Within PET-OMat-S (machine-learned potential), TaCo2NiSi5 (P3m1) is found to have a formation energy of -0.4 eV/atom.

Within r²SCAN, AlGa2InIrCa (Pmma) is found to have a formation energy of -0.6 eV/atom.

SrRbCl3 (Pnma) was studied in rev-vdW-DF2 (remark: doubtful: it includes the strain energy of another functional's geometry), where its formation energy equals -2.5 eV/atom.

Within r²SCAN, VO2 (C2/m) is found to have a formation energy of -2.6 eV/atom. Experiment gives VO2 (P21/c) a formation enthalpy of -713.8 kJ/mol (298 K, Kubaschewski thermochemical tables).

PdCoV2 (P4/mmm) was studied in WC (remark: doubtful: it includes the strain energy of another functional's geometry), where its formation energy equals -0.2 eV/atom.

Within r²SCAN, a two-dimensional structure of InSb3S6 (Cmc21) (1 monolayer) (remark: doubtful: it includes the strain energy of another functional's geometry) is found to have a formation energy of -0.3 eV/atom.

Within OFR2, TaVCSe2 (P3m1) (remark: doubtful: it includes the strain energy of another functional's geometry) is found to have a formation energy of -0.8 eV/atom.

Within r²SCAN, MgCd6SeTe6 (R3m) is found to have a formation energy of -0.7 eV/atom.

Within r²SCAN+rVV10, NiVGe (P21/m) is found to have a formation energy of -0.3 eV/atom.

A two-dimensional structure of Ni2VTe3 (P21/m) (1 monolayer) was studied in PET-OMat-S (machine-learned potential) (remark: doubtful: it includes the strain energy of another functional's geometry), where its formation energy equals -0.3 eV/atom.

Within SCAN+rVV10, RaTe (Fm-3m) is found to have a formation energy of -1.9 eV/atom.

Within optB86b-vdW, HfGeO4 (I41/amd) (remark: doubtful: it includes the strain energy of another functional's geometry) is found to have a formation energy of -2.8 eV/atom.

Mg2ZnHg7S6Se4 (C2) was studied in PET-OMat-S (machine-learned potential), where its formation energy equals -0.4 eV/atom.

Ni2Mo (P6/mmm) was studied in HSE (remark: doubtful: it includes the strain energy of another functional's geometry), where its formation energy equals 0.1 eV/atom.

Within RPA@r²SCAN, CoNi2W (Ama2) (remark: doubtful: it includes the strain energy of another functional's geometry) is found to have a formation energy of 0.0 eV/atom.

ordered Mg0.25Zn0.5Hg0.25S0.25Se0.75 (Pm) was studied in r²SCAN (remark: doubtful: it includes the strain energy of another functional's geometry), where its formation energy equals -0.9 eV/atom.

Within PET-OMat-S (machine-learned potential), Cu2NiRh (I-4m2) is found to have a formation energy of 0.1 eV/atom.

Within PET-OMat-S (machine-learned potential), In3Y3SeS5 (Cm) is found to have a formation energy of -1.4 eV/atom.

WMo2Ge6 (Immm) was studied in r²SCAN+SOC (remark: doubtful: it includes the strain energy of another functional's geometry), where its formation energy equals 0.0 eV/atom.

Within r²SCAN, CuSiP2 (I-42d) is found to have a formation energy of -0.2 eV/atom.

TaNa2CsSe4 (I-42m) was studied in GGA-PBEsol, where its formation energy equals -1.0 eV/atom.

NaNiO2 (Pmmn) was studied in mBEEF (remark: doubtful: it includes the strain energy of another functional's geometry), where its formation energy equals -1.4 eV/atom.

TaNbMo2P4 (P3m1) was studied in DFT-LDA, where its formation energy equals -0.9 eV/atom.

Within PET-OMAD-S (machine-learned potential), GaAgSc (P-6m2) is found to have a formation energy of -0.5 eV/atom.